DFT results

[PET-OMat-S+D3(BJ) (machine-learned potential)] In4TeSeS2 [P3m1]: volume = 29.0 Å³/atom
[EAM (force field)] Pd4CoFe [Cm]: volume = 13.8 Å³/atom
[MACE-MPA-0 (machine-learned potential)] Cu2Sb-type Fe2As: volume = 13.0 Å³/atom; vs expt.: volume 13.10 Å³/atom (diffraction)
[PBE] GaIn3PAs2Sb [Pm]: volume = 29.4 Å³/atom